In experiments on BaZrO3 (Pm-3m), the smallest direct gap is 4.89 eV (cubic perovskite, UV-visible transmittance). GW (G₀W₀@PBEsol) gives cubic BaZrO3 (Pm-3m) a theoretical minimum direct band gap of 4.949 eV.
PET-OMat-S (machine-learned potential) predicts that Fe1 H6 K2 Li1 (P4/mmm, #123) has a wavenumber of the lowest-lying optical phonon at the Brillouin zone centre (negative if imaginary) of 114.2 cm-1.
GLLB-SC gives InGaAl2Se6 (Cm) (+2.4% biaxial strain in the (001) plane) an effective mass of electrons of 0.31 m0.
In the lab, unstrained BaTiO3 (Amm2) shows a volume of 12.85 Å³/atom (diffraction). rigid-ion Morse (force field) predicts that orthorhombic perovskite barium titanium oxide (-1.2% biaxial strain in the (100) plane) (remark: doubtful) has a mean atomic volume of 13 Å^3/atom.
GGA-PBEsol gives D022 NbAl3 (I4/mmm) (+1.2% uniaxial strain along [001]) (remark: without LO-TO splitting) a highest Γ-point phonon frequency of 361 cm-1.
PET-OMAD-S (machine-learned potential) gives ordered Hf0.5Zr0.5O2 (Pc, #7) (-2.4% biaxial strain in the (001) plane, other dimensions held) a wavenumber of the lowest-lying optical phonon at the Brillouin zone centre (negative if imaginary) of 136.2 cm-1.
PBE+D3(BJ) gives Ca1 H8 Mg3 (Immm, #71) (at 6 GPa) an effective mass of electrons of 0.57 m0.
HSE predicts that Hf2 K1 O6 Sc1 (P4/mmm, #123) has a theoretical minimum direct band gap of 3.634 eV.
PBE+U predicts that C12 Eu2 Ir5 Y6 (C2/m, #12) has a net magnetic moment μ of 0.6 μB per atom.
LDA predicts that Ge2 Si3 Sn1 (P3m1, #156) has a bulk modulus B0 of 77 GPa.
PET-OMat-S (machine-learned potential) predicts that Be1 Co2 Fe1 (P4/mmm, #123) has a C44 of 140.8 GPa, a Poisson's ratio (Voigt–Reuss–Hill average) of 0.259, a longitudinal wave speed cL in a polycrystal of 6.310 km/s, a speed of sound (shear waves, polycrystal) of 3.599 km/s and a ΘD (elastic) of 550.6 K.
SevenNet-l3i5 (machine-learned potential) gives magnesium metagermanate (R32, #155) (+2.4% biaxial strain in the (0001) plane, other dimensions held) an elastic strain energy of 14.56 meV per atom and a mean biaxial stress (tension positive) of 9.182 GPa.